Computed values

compound & space group & theory & volume [Å³ per atom] & experimental value \\
\hline
Cd$_3$Sb$_2$O$_6$ & Pbam & r2SCAN & 19.3 & - \\
TaNi$_5$PoSe & Cmcm & r2SCAN+rVV10 & 16.1 & - \\
GeS & Pm & r2SCAN+rVV10 & 20.9 & GeS (Pnma): volume = 20.48 Å³/atom (diffraction) \\
intermetallic RhPdZnBi & Cmcm & PBEsol & 16.8 & - \\
ZnSb$_2$O$_4$ & Pbcn & r2SCAN+rVV10 & 15.2 & ZnSb2O4 (P42/mbc): volume = 15.28 Å³/atom (diffraction) \\
Ba$_2$SbBr & R-3m & r2SCAN & 42.8 & - \\
barium manganese oxide Ba$_2$MnO$_3$ & C2/c & r2SCAN+U & 17.8 & Ba2MnO3 (Cc): volume = 17.88 Å³/atom (diffraction) \\
copper nickel manganese oxide Cu$_2$NiMn$_3$O$_8$ & Cm & r2SCAN+U & 10.4 & - \\
MoSb$_2$O$_8$ & P-1 & r2SCAN & 14.6 & - \\
platinum silver fluoride Pt$_2$Ag$_3$F & P-3m1 & r2SCAN & 15.0 & - \\
iron gallium nitride Fe$_2$Ga$_5$N$_7$ & Imm2 & r2SCAN & 11.4 & - \\
intermetallic Ta$_2$MoOs & Fm-3m & r2SCAN & 16.2 & - \\
W$_2$Mn$_4$Fe$_8$Si$_4$Bi$_5$ & Cmmm & r2SCAN & 16.6 & - \\
scandium zirconium titanium nitride Sc$_4$ZrTi$_2$N$_8$ & Immm & r2SCAN & 11.5 & - \\
Bi$_2$SnTeO$_8$ & P-1 & HSE06 & 13.3 & - \\
copper mercury tungsten oxide Cu$_7$HgW$_8$O$_{32}$ & C2 & r2SCAN+U & 11.2 & - \\